DFT results

| crystal | symmetry | expt. | functional | result |
|---|---|---|---|---|
| ZnAl10O16 | R3m | - | DFT-HSE06 | calculated bandgap energy 6.41 eV |
| magnesium carbodiimide | R-3m | - | DD-r2SCANH | bandgap difference (lowest direct − fundamental, DD-r2SCANH) 0.70 eV |
| BaZrN2 | P4/nmm | smallest direct gap 1.99 eV (298 K, diffuse reflectance) | DFT-HSE06 | calculated lowest direct bandgap 2.07 eV |
| aluminium molybdate | Ia-3d | - | DFT-r2SCAN | K0 69 GPa |